First-principles data

formula	space group	method	remark	mean atomic volume [A^3/atom]	experimental value
cubic MgPdZnZr	F-43m	r2SCAN	-	17.3	-
Ba3Fe2ZnO9	P-3m1	SevenNet-0 (machine-learned potential)	-	13.3	-
rhombohedral NbSeTe	R3m	rVV10	-	25.4	-
orthorhombic Au2HgZnZr4	Cmmm	r2SCAN	-	19.6	-
tetragonal NbSn2	I4/mcm	HSE06	-	22.2	NbSn2 (Fddd): volume = 22.12 Å³/atom (diffraction)
orthorhombic Co3Si	Pmmn	PBEsol	-	10.3	-
orthorhombic Co6Ti5Zn	Immm	PET-OMat-S (machine-learned potential)	-	12.9	-
V2WNi	P4/mmm	PET-OMat-S (machine-learned potential)	-	13.5	-
Zr6AlGaP	P-6	PBEsol	-	19.6	-
monoclinic Ge2NiRhSi2	Cm	r2SCAN	-	15.0	-
La2PtSe	R-3m	r2SCAN	-	28.7	-
monoclinic Mo4S2SeTe5	Pm	rVV10	-	24.0	-
cubic AgAuMgY	F-43m	r2SCAN	-	20.7	-
triclinic Hf2NbSe3Te3	P1	rVV10	-	27.7	-
monoclinic Br2Cl3IPt2	Cc	PET-OMat-S+D3(BJ) (machine-learned potential)	-	26.6	-
tetragonal IrPtSn4	P4/mmm	r2SCAN+rVV10	-	21.7	-
tetragonal Co3Ta	I4/mmm	r2SCAN	doubtful	12.1	Co3Ta (Pm-3m): volume = 12.36 Å³/atom (diffraction)
orthorhombic Mg2NiO4Zn	Cmmm	HSE06	not the ground state	9.4	-
hexagonal Ni3Ti7	P6_3mc	r2SCAN+rVV10	-	15.0	-
tetragonal GeSY	P4/nmm	PET-OMat-S (machine-learned potential)	-	21.1	-
Pd3Se4	C2/m	r2SCAN	-	19.7	-
orthorhombic In2SSe	Pmn2_1	PBEsol	doubtful: it relaxed to a cell whose proportions differ from the given one's by over 8%	24.4	-
rhombohedral Ir3Pt	R-3m	PET-MAD-S 1.6 (machine-learned potential)	-	14.5	-
monoclinic thallium antimony telluride	C2/m	HSE06	-	33.9	TlSbTe2 (R-3m): volume = 32.93 Å³/atom (diffraction)
monoclinic Ag4Cu2Ni3	Cm	EAM (force field)	-	14.4	-
monoclinic Ir2Lu5	C2/c	PET-MAD-S 1.6 (machine-learned potential)	-	24.0	volume = 23.72 Å³/atom (diffraction)
rhombohedral CoSi4Ti	R-3m	PBEsol	-	14.3	-
orthorhombic Co2PdPt3Si6	Pmm2	r2SCAN	-	13.3	-
tetragonal AuMgZn2	I-4m2	PET-MAD-S 1.6 (machine-learned potential)	-	15.9	-
orthorhombic CFe2V	Pna2_1	r2SCAN	doubtful	10.1	-
InGa4AlAs5N	P3	r2SCAN	-	21.2	-
trigonal Al2MgSi2Sr	P-3m1	PET-MAD-S 1.6 (machine-learned potential)	-	20.6	-